Simulation summary

We ran DFT-PBEsol on Li6Ag2Sn [R-3m] and found that its shear modulus μ is 20 GPa and its Young's modulus E is 51 GPa.

When CaAl2Si2-type BaCd$_{2}$As$_{2}$ is calculated with DFT-HSE06, the theoretical minimum direct band gap is 0.92 eV and the bandgap calculated with spin–orbit coupling (SOC) is 0.81 eV. In the lab, it shows a band gap of 0.73 eV (powder, photoluminescence).

When the Cu2 Ni1 O4(11-1) surface [C2/c] is calculated with DFT-r2SCAN, the surface energy γ is 1.05 J m-2.

When the Ca6 Mo1 O8(111) surface [Fm-3m] is calculated with r²SCAN+U+rVV10, the surface energy γ is 1.43 J m-2.

We ran DFT-r2SCAN on the C4 Sc5 Zr1(001) surface [C2/m] and found that its surface energy γ is 1.42 J m-2.

We ran r²SCAN0 on Ba8 Mn1 O24 Zr7 [Pm-3m] and found that its largest site-resolved magnetic moment is 2.81 μB and its volume magnetization μ$_{0M}$ is 0.00 T.

When the Ag1 Al1 Hg2 Te4(001) surface [I-42m] is calculated with RPBE (remark: relaxed again to a volume 10% larger than its try's), the RPBE ΔE$_{ads}$(*H) is 1.16 eV.

When Ba1 Ge2 Mg2 [I4/mmm] is calculated with DFT-r2SCAN, the magnetic moment is 0.00 μ_B/atom.

We ran r²SCAN+rVV10 on Gd2 O6 W1 [P2$_{1}$2$_{1}$2$_{1}$] (remark: the magnetic order is undecided) and found that its magnetic moment is 0.00 μ_B/atom.

We ran r²SCAN+rVV10 on the (102) surface of Ag2BiCuSe4 [I-42m] and found that its vacuum work function is 5.45 eV.

When Hf7ZrO16 [P-1] is calculated with DFT-r2SCAN, the shear modulus μ is 102 GPa and the Young's modulus E is 262 GPa.

When Ce4 Rh4 Si3 [C2/c] is calculated with DFT-r2SCAN, the shear modulus μ is 35 GPa and the Young's modulus E is 93 GPa.

We ran DFT-r2SCAN on Al4 Ni2 Zn1 Zr1 [I4/mmm] and found that its density ρ is 5.51 g/cm^3, its energy above the convex hull of competing phases is 35 meV atom⁻¹, its cohesion energy is 4.42 eV atom⁻¹ and its density of states at the Fermi level is 0.40 per eV per atom.

We ran r²SCAN+U on VP2O7 [C2/c] and found that its shear modulus μ is 39 GPa and its Young's modulus E is 84 GPa.

When C3 Hf2 Mo1 [P-3m1] is calculated with DFT (LDA), the magnetic moment is 0.00 μ_B/atom.

We ran the study of a defect (r²SCAN, along one configuration coordinate) on the point defect Tl$_\text{Mg}$ in Mg1 S1 [F-43m] and found that its defect emission linewidth (FWHM) at T = 300 K is 0.49 eV and its defect Huang-Rhys factor S is 22.3.